{"compound": "rock-salt CoO", "space_group": "Fm-3m", "method": "r2SCAN+D4", "lattice constant a [Å]": 4.222, "measured": "a = 4.25 Å (rock salt)"}
{"compound": "CsSbS2", "space_group": "P21/c", "method": "r²SCAN", "volume [Å^3/atom]": 33.7, "measured": "volume = 32.64 Å³/atom (diffraction)"}
{"compound": "cubic V4GaSe8", "method": "rVV10", "net magnetization [μ_B/atom]": 0.38, "measured": "V4GaSe8 (rhombohedral distorted lacunar spinel, R3m): saturation moment per atom = 0.06538 μB (1.8 K, SQUID magnetometry)"}
{"compound": "Heusler SnVNi2", "method": "rVV10", "lattice constant a [Å]": 6.082, "measured": "a = 6.035 Å (diffraction)"}
{"compound": "γ-WAg2O4", "method": "BEEF-vdW", "lattice constant a [Å]": 9.585, "measured": "a = 9.335 Å (powder X-ray diffraction)"}
{"compound": "rock-salt LiBr", "space_group": "Fm-3m", "method": "rVV10", "remark": "without LO-TO splitting", "highest optical phonon frequency at Γ [cm-1]": 158, "measured": "LiBr (Fm-3m): highest zone-centre phonon = 170 cm⁻¹ (film, far-infrared transmission)"}
{"compound": "PrNi", "space_group": "Cmcm", "method": "vdW-DF3-opt2", "lattice constant a [Å]": 3.824, "cell parameter along the b axis [Å]": 10.538, "lattice constant c [Å]": 4.316, "measured": "a = 3.831, b = 10.543, c = 4.369 Å (diffraction, on the paper's own axes)"}
{"compound": "VRu2Si", "space_group": "Fm-3m", "method": "rVV10", "volume [Å^3/atom]": 13.3}